Calculated properties

When C<sub>10</sub>H<sub>8</sub>N<sub>2</sub>S<sub>2</sub> in P2<sub>1</sub>/c, No. 14 (at a pressure of 4.5 GPa) is calculated with r²SCAN+rVV10, the V/N is 8.7 Å3/atom. When C10H8N2S2 (P21/c) at ambient pressure is measured, the volume is 10.94 Å³/atom (153 K, diffraction). When HgRb<sub>2</sub>Se<sub>4</sub>Sn in I-42m, No. 121 (lattice parameters set to K<sub>2</sub>HgSnSe<sub>4</sub> values) is calculated with r²SCAN, the bulk modulus K is 30 GPa. When Pb<sub>5</sub>S<sub>7</sub>Sn<sub>2</sub> in C2/m, No. 12 (at a pressure of 2 GPa) is calculated with SCAN, the median optical transition energy is 2.649 eV. When Al<sub>2</sub>CdZr in P4/mmm, No. 123 is calculated with HSE, the Debye temperature from elastic constants is 434.6 K. When PdPt<sub>4</sub> in C2/m, No. 12 (+0.5% uniaxial strain parallel to [010]) is calculated with GGA-PBEsol, the V/N is 14.9 Å3/atom. When GeMg<sub>2</sub>S<sub>4</sub> in P-3m1, No. 164 is calculated with MACE-MPA-0 (machine-learned potential), the C<sub>44</sub> is 23.34 GPa, the Poisson's ratio (Voigt–Reuss–Hill average) is 0.306, the longitudinal sound speed in the polycrystalline material is 5.535 km s⁻¹, the polycrystalline transverse sound velocity is 2.927 km s⁻¹ and the Debye temperature from elastic constants is 353.1 K. We ran LDA on tetragonal ordered In0.5Ga0.25Al0.25S in I-4 (remark: doubtful: it includes the strain energy of another functional's geometry) and found that its formation energy is -0.72 eV/atom. We ran r²SCAN on D019 Fe3Ga in P63/mmc (-1% biaxial strain in the (0001) plane) (remark: doubtful: the average over energy may be far from the value at the Fermi level itself, and can even change the other way) and found that its near-Fermi-level density of states (DOS, window half-width ≈ 0.2 eV) is 0.472 states/eV per atom.